Computed values

1. AlB2-type ZrB2 (space group P6/mmm), -1.6% biaxial strain in the (11-20) plane: PET-OMat-S (machine-learned potential) lowest optical phonon frequency at Γ (imaginary shown as negative) 460.7 cm-1
2. L12 LaPd3 (space group Pm-3m), -1.2% biaxial strain parallel to (001): DFT-PBEsol V/N 17.7 Å³ per atom; vs experiment: unstrained LaPd3 (Pm-3m): volume 18.85 Å³/atom (diffraction)
3. AuCuSn2 (space group P-3m1): DFT (r2SCAN) bulk modulus K 90 GPa
4. TiNbC (space group P3m1): r2SCAN+SOC V/N 13.5 Å³ per atom
5. Al3P2N (space group Cmc21): DFT-PBEsol ρ 2.660 g/cm³, mean distance to the closest neighbouring atom 2.067 Å, cell parameter a 10.88 Å, b lattice parameter 6.203 Å, unit-cell edge length c 5.805 Å, average nearest-neighbor distance around N (CN = 4) 1.926 Å
6. B2 ruthenium aluminide: DFT (r2SCAN) density of states within about 0.2 eV of the Fermi energy 0.749 states/eV per atom, average vF 5.858 10⁵ m/s
7. rock-salt zirconium nitride (space group Fm-3m), P = 8 GPa: MACE-MPA-0 (machine-learned potential) V/N 11.9 Å³ per atom; vs experiment: ZrN (Fm-3m) at ambient pressure: volume 11.99 Å³/atom (diffraction)
8. ReGa2 (space group P63/mmc): DFT-PBEsol formation enthalpy 0.33 eV per atom
9. wurtzite ZnO (space group P63mc): DFT-PBEsol stiffness matrix element C13 112.0 GPa, stiffness matrix element C33 216.3 GPa, stiffness matrix element C44 35.30 GPa, Poisson's ratio (Voigt–Reuss–Hill average) 0.377, longitudinal sound velocity vl (polycrystalline) 5.904 km/s, vt (polycrystal) 2.624 km/s; vs experiment: C13 104 GPa (zincite, single crystal, 298 K), C33 209.5 GPa (300 K), C44 42.47 GPa, Poisson's ratio 0.34, longitudinal speed of sound 6350 m/s, transverse speed of sound 2835 m/s (ceramic, microwave sintered, extrapolated to zero porosity, ultrasonic velocity)
10. CrB-type NbB (space group Cmcm): DFT (r2SCAN) density of states within about 0.2 eV of the Fermi energy 0.224 states/eV per atom, average vF 6.151 10⁵ m/s, isotropically averaged Drude plasma energy 4.915 eV, (ρλ)_avg over directions 14.24 10⁻¹⁶ Ω m²
11. hexagonal zinc telluride (space group P63mc), P = 3 GPa: PBEsol+D3(BJ)+SOC conduction-band effective mass 0.09 m_e; vs experiment: ZnTe (phase not stated) at ambient pressure: electron mass 0.122 m_e (3.5 K, cyclotron resonance)
12. Ru2RhNi (space group P3m1): DFT-PBEsol (remark: without LO-TO splitting) highest Γ-point phonon frequency 281 cm-1
13. GaAlP2 (space group P-4m2): DFT-PBEsol V/N 20.3 Å³ per atom
14. rock-salt sodium chloride, P = 6 GPa: hybrid DFT (HSE06) computed direct gap Eg,dir 7.347 eV; vs experiment: NaCl (Fm-3m) at ambient pressure: band gap 8.6 eV (298 K)
15. cubic boron nitride, uniaxial strain ε = +1.2% along [110]: DFT-PBEsol hole eff. mass (directional harmonic avg.) 0.569 m_e, strain energy 2.075 meV atom⁻¹, σ (uniaxial, tension positive) 10.46 GPa
16. fcc platinum, uniaxial strain ε = -0.8% along [110]: DFT-PBE density of states within about 0.2 eV of the Fermi energy 1.776 states/eV per atom, average vF 4.358 10⁵ m/s, isotropically averaged Drude plasma energy 8.880 eV, (ρλ)_avg over directions 3.481 10⁻¹⁶ Ω m²; vs experiment: unstrained Pt (Fm-3m): plasma energy 5.15 eV (Drude fit by eye to infrared optical constants)